Simulation summary

Calculations on TaTiAl10 [P312] with PET-OMat-S (machine-learned potential) yield a formation energy of -0.2 eV per atom.
Calculations on tetragonal Ce3ZrO8 [P4/mmm, no. 123] (initial symmetry P4/mmm) with SevenNet-0+D3(BJ) (machine-learned potential) yield a formation energy of -3.5 eV per atom.
With PET-OMat-S (machine-learned potential), we obtain for In3AlP3As [Pm] a formation energy of -0.3 eV per atom.
With LAK, we obtain for orthorhombic Rb2GeSnIBr5 [Pmmm, no. 47] (remark: doubtful: it includes the strain energy of another functional's geometry) a formation energy of -1.3 eV per atom.
With optB88-vdW, we obtain for monoclinic Pb6HgZnSe8 [P2/m, no. 10] a formation energy of -0.5 eV per atom.
Calculations on triclinic InGaAl2Sb4 [P1, no. 1] (P1-ordered, unlike-pair fraction 50%) with PET-OMAD-S+D3(BJ) (machine-learned potential) yield a formation energy of 0.0 eV per atom.
Calculations on monoclinic NbPt2Se6 [C2/m, no. 12] with PET-OMat-S (machine-learned potential) (remark: doubtful: it includes the strain energy of another functional's geometry) yield a formation energy of -0.4 eV per atom.
With AM05, we obtain for Cu3SbS4 [I-43m] a formation energy of 0.3 eV per atom. Measurements on Cu3SbS4 (I-42m) find a formation enthalpy of -248 kJ/mol (powder, 298 K, EMF).